First-principles data

| compound | symmetry | case | functional | remark | result | observed |
|---|---|---|---|---|---|---|
| rutile HfO2 | P42/mnm | - | GW (G0W0 from PBE) | - | calculated bandgap 5.5 eV | HfO2 (monoclinic, P21/c): band gap 6.0 eV (approximate) |
| CuPt-ordered GaAlAs2 | - | under biaxial strain of +2.4% in the (0001) plane | PBE | - | a-axis lattice constant 4.158 Å; lattice parameter c 19.67 Å; mass per unit volume 4.170 g/cm³; mean nearest-neighbour distance 2.490 Å; shortest Ga nearest-neighbour distance 2.497 Å; maximum first-shell Ga–neighbour separation r_max 2.532 Å | - |
| 2H-zinc sulphide | - | under uniaxial strain of +2.25% in the [0001] direction, other dimensions fixed | HSE06@PBE | - | calculated bandgap 3.3 eV | unstrained ZnS (2H, P63mc): band gap 3.91 eV (2 K, gap at Gamma) |
| FeNiO2 | Imma, No. 74 | - | PET-OMat-S (machine-learned potential) | - | highest Γ-point phonon frequency of the simulation cell 501.8 1/cm; relative energy vs. R-3m ordering 8.810 meV per atom | - |
| Mg4ZrN4 | P-43m | - | PBEsol | - | min. optical phonon freq. at Γ (imag. as negative) 213.5 1/cm | - |
| TiVNbN3 | P3m1, No. 156 | - | PET-OMat-S (machine-learned potential) | - | bulk modulus 273 GPa | - |
| C14 TaMn2 | - | under biaxial strain of -2% in the (10-10) plane | MACE-MPA-0 (machine-learned potential) | - | mean atomic volume 13 A^3/atom | unstrained TaMn2 (P63/mmc): volume 13.26 Å³/atom (diffraction) |
| Cs2SnGeI6 | P4/mmm, No. 123 | at p = 1.5 GPa | PBE | - | a-axis lattice constant 6.012 Å; lattice parameter c 11.98 Å; mass per unit volume 4.674 g/cm³; mean nearest-neighbour distance 3.211 Å; average Sn-site bond length (6 nearest neighbors) 3.028 Å | - |
| Zr4CN2 | I4/mmm, No. 139 | - | PBEsol | - | a-axis lattice constant 4.572 Å; lattice parameter c 9.291 Å; mass per unit volume 6.926 g/cm³; mean nearest-neighbour distance 2.254 Å; shortest Zr nearest-neighbour distance 2.210 Å; maximum first-shell Zr–neighbour separation r_max 2.323 Å | - |
| Sc5Al3N8 | P-6m2 | - | MACE-MPA-0 (machine-learned potential) | - | min. optical phonon freq. at Γ (imag. as negative) 110.0 1/cm | - |
| PdAg2Sn | Fm-3m, No. 225 | - | LDA | doubtful: it includes the strain energy of another functional's geometry | enthalpy of formation -0.1 eV per atom | - |
| K2NiF4-type Sr2ZrO4 | - | under uniaxial strain of +1% in the [110] direction | SevenNet-l3i5 (machine-learned potential) | - | mean atomic volume 16 A^3/atom | - |
| Mg2ZnO3 | P-6m2 | +2.4% uniaxial strain along [1-100], other dimensions held | rigid-ion Morse (force field) | - | total energy per atom referenced to zero strain 3.507 meV per atom; applied uniaxial stress (σ > 0 for tension) 4.142 GPa | - |
| FeBiI | Pmn2_1, No. 31 | - | LAK | - | magnetic moment 0.7 μB per atom | - |
| TiNiSi4 | P2/c | at 10 GPa | PBEsol | - | mean atomic volume 12 A^3/atom | - |
| PtSiCSn | R3m, No. 160 | at p = 16 GPa | optB88-vdW | without LO-TO splitting | top zone-centre optical mode 834 1/cm | - |
| Ru2Co4NiPt | P2/m, No. 10 | - | PBE | - | a-axis lattice constant 4.462 Å; lattice constant b 2.608 Å; lattice parameter c 8.652 Å; mass per unit volume 11.56 g/cm³; mean nearest-neighbour distance 2.546 Å; ∠(a, c) of the conventional cell 99.28 degrees | - |
| MgMnSe2 | P-4m2, No. 115 | - | PET-OMat-S (machine-learned potential) | - | Debye temperature Θ_D from the average sound velocity 212.0 K | - |
| MnP-type nickel monosilicide | Pnma, No. 62 | - | MACE-MPA-0 (machine-learned potential) | - | enthalpy of formation -0.5 eV per atom | formation enthalpy -20.6 kcal/mol (298 K) |
| InGa2N3 | Cm | +1.5% biaxial strain in the (001) plane | GFN1-xTB (tight binding) | - | mean atomic volume 15 A^3/atom | - |
| Ge2VSbTe5 | P3m1, No. 156 | - | rVV10 | - | enthalpy of formation -0.1 eV per atom | - |
| WTiC | R3m, No. 160 | - | vdW-DF | - | N(E) within ~0.2 eV of E_F 0.712 states/eV per atom; average Fermi velocity 2.575 10⁵ m/s | - |
| SnPb3Te4 | Pm-3m | - | PBE+rVV10L | - | mean atomic volume 34 A^3/atom | - |
| high-temperature clinoenstatite (magnesium metasilicate) | - | under biaxial strain of -1.5% in the (001) plane | r2SCAN | - | a-axis lattice constant 9.915 Å; lattice constant b 8.571 Å; lattice parameter c 5.329 Å; mass per unit volume 3.168 g/cm³; mean nearest-neighbour distance 1.688 Å; shortest Mg nearest-neighbour distance 1.980 Å | unstrained MgSiO3 (orthopyroxene, Pbca): density 3.204 g/cm³ |